When orthorhombic MgCoB$_{4}$ in Pbam is calculated with r2SCAN, the V/N is 8.4 Å^3/atom.
When CsLiNd2Se4 in Cmcm is calculated with r2SCAN+rVV10, the V/N is 29.5 Å^3/atom.
When rhombohedral CeIn$_{2}$GaI$_{6}$ in R3 is calculated with r2SCAN+U, the V/N is 45.9 Å^3/atom.
We ran r2SCAN on trigonal YMg$_{2}$Ag$_{2}$ in P-3m1 and found that its V/N is 23.2 Å^3/atom.
We ran r2SCAN on In5Ga4 in C2/m and found that its V/N is 23.3 Å^3/atom.
When orthorhombic Na$_{2}$LiInI$_{4}$ in Cmcm is calculated with r2SCAN+rVV10, the V/N is 34.2 Å^3/atom.
We ran r2SCAN+rVV10 on monoclinic C$_{4}$H$_{6}$O$_{3}$ in P2$_{1}$/c and found that its V/N is 8.0 Å^3/atom. When C4H6O3 (P21/c) is measured, the volume is 8.87 Å³/atom (200 K, diffraction).
When trigonal CsSbTeO$_{6}$ in P312 is calculated with r2SCAN, the V/N is 18.2 Å^3/atom.